Computed values

According to PBEsol, Mg3Zn5O8 in P3m1 (P3m1 order with 12% unlike pairs) has an atomic volume of 12 A^3/atom.
According to LDA, Ge<sub>3</sub>Sn in P3m1 has a length of lattice vector a of 4.122 Å, a lattice constant c of 13.57 Å, a density of 5.598 g/cm³ and an average nearest-neighbor distance ⟨d<sub>NN</sub>⟩ of 2.498 Å.
At the PBE level, BaCd2P2 in P-3m1 shows a length of lattice vector a of 4.451 Å, a lattice constant c of 7.600 Å, a density of 5.401 g/cm³, an average nearest-neighbor distance ⟨d<sub>NN</sub>⟩ of 2.804 Å, a distance from barium to the closest atom in its first coordination shell of 3.265 Å and a distance from barium to the furthest atom in its first coordination sphere of 3.265 Å. Measurements on BaCd2P2 (P-3m1) find a = 4.402 Å (powder, Guinier X-ray diffraction).
At the B3LYP level, HfSiO<sub>4</sub> (hafnium silicate) in F-43m (pressure: 1.5 GPa) shows a calculated direct gap E<sub>g</sub>,dir of 6.628 eV.
According to LDA, BrCsGeI<sub>2</sub> in Fmmm has a hole effective mass (harmonic mean over directions) of 0.367 m0.
According to LDA, Hg<sub>5</sub>Se<sub>2</sub>Te<sub>3</sub> in I-4m2 has a B<sub>0</sub> of 50 GPa.
According to PET-OMat-S (machine-learned potential), MoAg in P21/m has a B<sub>0</sub> of 144 GPa.
At the r²SCAN level, AgAl<sub>2</sub>PdSn<sub>2</sub> in P-6m2 shows a calculated bandgap energy of 0.0 eV.
According to HSEsol, Cd<sub>2</sub>Hg<sub>2</sub>S<sub>3</sub>Te in P3m1 (remark: doubtful: the run may have ended in a false, metastable or unconverged electronic or spin state) has a calculated bandgap energy of 0.2 eV.
According to PBE, vacancy-ordered double perovskite cesium tellurium iodide has a B<sub>0</sub> of 7 GPa.
According to PBE, NiPt<sub>2</sub> in Fm-3m has a C<sub>44</sub> of 39.09 GPa and a maximum local spin moment of 0.889 μB.
According to PET-OMat-S (machine-learned potential), Cs2AgAsBr6 in Fm-3m has a B<sub>0</sub> of 24 GPa.
At the PET-MAD-S 1.6 (machine-learned potential) level, C<sub>2</sub>HfTa in C2/m shows a Hill shear modulus of 156.4 GPa, an aggregate Young's modulus Y (VRH) of 384.7 GPa, a Poisson's ratio (Voigt–Reuss–Hill average) of 0.230, a polycrystalline longitudinal sound velocity of 5.729 km s⁻¹, an isotropic aggregate V<sub>S</sub> of 3.394 km s⁻¹ and a Debye temperature from elastic wave velocities of 492.7 K. Measurements on C2HfTa (alloy, Fm-3m) find a Young's modulus of 559.3 GPa.
At the PBEsol level, SSeZn<sub>2</sub> in R3m (uniaxial strain ε = +1.2% along [0001]) shows a strain energy of 0.906 meV atom⁻¹ and a uniaxial stress (+ tensile, − compressive) of 1.296 GPa.
At the PBEsol level, AlN<sub>3</sub>Sc<sub>2</sub> in C2/m shows a hole effective mass (harmonic mean over directions) of 0.394 m0.
According to PBEsol, PbTa2O6 in Pnma has a length of lattice vector a of 11.07 Å, a b-axis length of 7.646 Å, a lattice constant c of 5.665 Å, a density of 9.211 g/cm³, an average nearest-neighbor distance ⟨d<sub>NN</sub>⟩ of 2.011 Å and a distance from lead to the closest atom in its first coordination shell of 2.542 Å.
At the r²SCAN level, Cd2LiGe in F-43m (at 4.5 GPa) shows an electronic density of states near the Fermi level (within about 0.2 eV) of 0.338 states/eV per atom and a mean carrier speed at the Fermi energy of 10.06 10⁵ m/s.
According to PW91, Be<sub>4</sub>MnZn in F-43m has a net magnetic moment μ of 0.4 μB per atom.
At the PBE+D3(BJ) level, RbC<sub>8</sub> (rubidium graphite) in P6/mmm (ε<sub>biax</sub> = -1.5% in the (0001) plane) (remark: doubtful) shows an electronic density of states near the Fermi level (within about 0.2 eV) of 0.215 states/eV per atom.
At the PBE level, AlAsIn<sub>2</sub>P<sub>2</sub> in P3m1 (ε<sub>biax</sub> = -3% in the (0001) plane) shows an atomic volume of 24 A^3/atom.
According to PBE, N<sub>5</sub>Nb<sub>2</sub>Ta<sub>2</sub>Ti in R3m (pressure: 12 GPa) has a volumetric strain of -3.572 %.
At the MACE-MPA-0 (machine-learned potential) level, Pb<sub>2</sub>ZrTiO<sub>6</sub> (PZT 50/50) in Pmm2 (ε<sub>biax</sub> = +1% in the (100) plane) (remark: doubtful: it relaxed to a cell whose proportions differ from the given one's by over 8%) shows a strain energy of 0.995 meV atom⁻¹ and an average in-plane normal stress (+ tensile, − compressive) of 1.057 GPa.
According to LDA, Fe in I4/mmm (remark: doubtful: it relaxed to a cell whose proportions differ from the given one's by over 8%) has an atomic volume of 10 A^3/atom. Experiment gives Fe (Im-3m) a volume of 11.76 Å³/atom (298 K, diffraction).
According to PBE, Zr2GeO6 in P-3m1 (on the lattice of Zr2NbO6) has an average nearest-neighbor distance ⟨d<sub>NN</sub>⟩ of 2.145 Å and an average Ge-site bond length (8 nearest neighbors) of 2.139 Å.